DFT results

Experimentally, HfO2 (P21/c) at ambient pressure has a volume of 11.53 Å³/atom (diffraction). Calculations on monoclinic hafnium oxide (at 2 GPa) with vdW-DF2 yield a volume of 12.1 Å³ per atom.
Calculations on AsCs3Ga3H3Sb2 (R3) with MS1 yield a volume of 27.6 Å³ per atom.